Within r²SCAN with independent particles and HSE06's gap, NaHoF4 (I41/a) (gap: HSE06, wavelength: 589, thickness: 500) is found to have a spread in the absorption edge across light polarizations of 0.08 eV, an abs. coeff. (589 nm) of 0.00 per μm, a maximum theoretical power conversion efficiency (PCE) of a solar absorber layer 500 nm thick of 0.0 %, an ε∞ (IPA) of 2.14 and an Abbe number Vd of 106.0.
ZnSb2O6 (P42/mnm) was studied in derived from HSE06 and from r²SCAN's bands fitted to HSE06's (with spin-orbit coupling), where its computed electronic band gap Eg with SOC included equals 2.85 eV. Measurements on it find an optical gap of 3.38 eV (the weak onset of a forbidden direct transition, at an unstated temperature, from a Tauc plot, on a single crystal).